Simulation summary

O₂Ru [P4₂/mnm]
functional: GFN1-xTB (tight binding)
total energy with respect to the Pa3̄ structure: -88.48 meV atom⁻¹

C₂GeSi [P3m1], ε_biax = +3.6% in the (112̄0) plane
functional: GFN1-xTB (tight binding)
remark: without LO-TO splitting
highest Γ-point phonon frequency: 632 cm^-1

CoLaMn [Imma]
functional: MACE-MPA-0 (machine-learned potential)
average volume per atom: 18 Å³/atom

CaSnO3 [R-3], +0.5% uniaxial strain along [0001]
functional: DFT (PBEsol)
remark: without LO-TO splitting
highest Γ-point phonon frequency: 599 cm^-1

S₂V, 2D sheet, uniaxial ΔL/L0 = -1.5% along the in-plane direction orthogonal to a shortest lattice vector
functional: DFT-LDA
DOS near EF (about ±0.2 eV): 0.776 states/eV per atom
spin polarization near EF: -11.78 %
maximum spin magnetic moment on a single atom: 0.512 μB

Ge₃N₈Si₃ [Pm], ε_biax = +2.25% in the (001) plane
functional: DFT (PBEsol)
calculated band gap: 2.9 eV

AlBi₂O₆Sc [P6̄m2]
functional: DFT (PBE)
remark: without LO-TO splitting
highest Γ-point phonon frequency: 770 cm^-1

BiS₂Si₂V [P4mm]
functional: DFT (PBE)
ρ: 5.923 g/cc
mean distance to the closest neighbouring atom: 2.577 Å
lattice constant a: 3.591 Å
unit cell dimension c: 8.265 Å
average nearest-neighbor distance at the 9-coordinate Bi site: 3.008 Å

GeMg₄N₈Si₂Sn [P1]
functional: DFT (PBEsol)
effective mass of electrons: 0.29 m0

anatase HfO2 [I41/amd], -2% biaxial strain in the (001) plane
functional: PET-OMAD-S (machine-learned potential)
elastic strain energy: 9.534 meV atom⁻¹
mean in-plane normal stress in the tension-positive convention: -5.598 GPa

Mo₂NbTe₈W [P6̄m2]
functional: DFT-LDA
remark: doubtful: it includes the strain energy of another functional's geometry
formation energy: -0.2 eV/atom

AlPSZn [R3m]
functional: PET-OMAD-S (machine-learned potential)
remark: without LO-TO splitting
highest Γ-point phonon frequency: 454 cm^-1

GdLaO₃ [P3m1]
functional: DFT-LDA
maximum spin magnetic moment on a single atom: 6.982 μB

w-AsB
functional: MACE-MPA-0 (machine-learned potential)
remark: without LO-TO splitting
highest Γ-point phonon frequency: 578 cm^-1
observed: AsB (zinc blende, F-43m): highest zone-centre phonon = 697.7 cm⁻¹ (single crystal, Raman spectroscopy)

L12 Ag₃Au [Pm3̄m]
functional: WC
Poisson's ratio (Hill): 0.376
speed of sound (longitudinal, polycrystalline): 3.740 km/s
transverse sound velocity vt of the polycrystalline aggregate: 1.665 km/s
Debye characteristic temperature from elastic data: 217.8 K

Zn2SSe [P63mc], +2% biaxial strain in the (0001) plane
functional: PET-OMat-S (machine-learned potential)
average volume per atom: 23 Å³/atom

LaY3N4 [Cmmm], -2% biaxial strain in the (001) plane
functional: DFT (PBEsol)
elastic strain energy: 13.43 meV atom⁻¹
mean in-plane normal stress in the tension-positive convention: -7.125 GPa

Si₂Tc₂Th [I4/mmm], ε_biax = +1.6% in the (001) plane
functional: DFT (PBEsol)
average volume per atom: 17 Å³/atom

GeSi₇ [Pm], +2.4% uniaxial strain parallel to [001]
functional: r2SCAN meta-GGA
longest center-to-vertex distance in the Ge coordination polyhedron: 2.422 Å
mean transverse strain ε_trans: -0.403 %

BIn₂N₄Y [Cm], under 6 GPa pressure
functional: DFT (PBEsol)
effective mass of electrons: 0.26 m0

Ag3Ti3CrO8 [R-3m]
functional: PBE+U
formation energy: -2.3 eV/atom

Se₅Te₃W₄ [P3m1], -0.75% uniaxial strain parallel to [11̄00]
functional: PBE+D3(BJ)
remark: doubtful: the gap is so narrow that the bands may be inverted
directionally averaged hole effective mass (harmonic mean): 1.190 m0

K₃O₈Ta [I4̄2m]
functional: DFT-LDA
average volume per atom: 14 Å³/atom

beta-N₄Si₃ [P6₃/m]
functional: SCAN
calculated smallest direct gap: 5.093 eV
observed: N4Si3 (cubic spinel, Fd-3m): band gap = 4.8 eV (powder, soft X-ray absorption and emission spectroscopy)